With optB88-vdW, we obtain for the (100) surface of AlWMo (I4mm) (6.5 Å film) (remark: doubtful: it includes the strain energy of another functional's geometry) a surface energy γ of 2.94 J/m2.

With HSE06@PBE, we obtain for Sn2S3Se (Ima2) a computed widest gap in the density of states around EF of 1.515 eV and a computed ε(lowest unoccupied) − ε(highest occupied) of 1.515 eV.

With WC, we obtain for a Si-on-Bi substitution in monoclinic BiVO4 (C2/c, #15) (site fraction 1/4) a total magnetization of the cell of 1 μB and a maximum spin magnetic moment on a single atom of 0.874 μB.

With PBEsol, we obtain for a Ru-on-Mo substitution (6-fold site) in trigonal C1 Hf1 Mo1 N1 (P3, #143) (site fraction 1/9) an a-axis lattice constant of 5.258 angstrom, a length of lattice vector c of 5.822 angstrom, a ⟨dNN⟩ (dopant site, 6-fold coordination) of 2.139 angstrom and a volume change per atom of -0.284 %.

Calculations on a 2D sheet of γ-InSe (2 ML) with HSE06@PBE yield a computed energy band gap of 1.62 eV. In experiments on InSe (layered, R3m), the band gap is 1.25 eV (few layers, 300 K, photocurrent spectroscopy).

Calculations on orthorhombic Pd1 Pt1 Sn8 (C222, #21) with PBEsol yield a density of states within about 0.2 eV of the Fermi energy of 0.347 states/eV per atom.

Calculations on a Co-on-Ag substitution in gamma-AgI (site fraction 1/16) with r2SCAN (remark: doubtful: the moment doesn't fit the electron count, so bands are partly filled on this k-mesh) yield a total magnetization of the cell of 2.25 μB and a maximum spin magnetic moment on a single atom of 2.064 μB.

Calculations on Bi2Sb2STeSe4 (Pm) with PBE+D3 (remark: doubtful: it includes the strain energy of another functional's geometry) yield an enthalpy of mixing ΔH_mix from the Pm end members Bi2Sb2STe5 and Bi2Sb2SSe5 of -5.717 meV atom⁻¹.

With BLYP, we obtain for orthorhombic Ge1 Ni1 Pd1 Si1 (100) (Pmn2_1, #31) (3.4 Å thin film) a density of states within about 0.2 eV of the Fermi energy of 0.558 states/eV per atom.

Calculations on rock-salt ScN (110) (Fm-3m, #225) (9.5 Å thin film) with PBEsol yield a conduction band minimum below the vacuum level of 3.03 eV.

Calculations on the (100) surface of α-PbO2 (Pbcn) (10.1 Å film) with HSE06 yield an ionisation energy of 8.65 eV.

With PBEsol, we obtain for a neutral Si-on-C antisite defect in trigonal C1 Ge1 Si2 (P3m1, #156) (36-atom cell, chemical potentials of the pure elements) an energy of formation of -0.62 eV.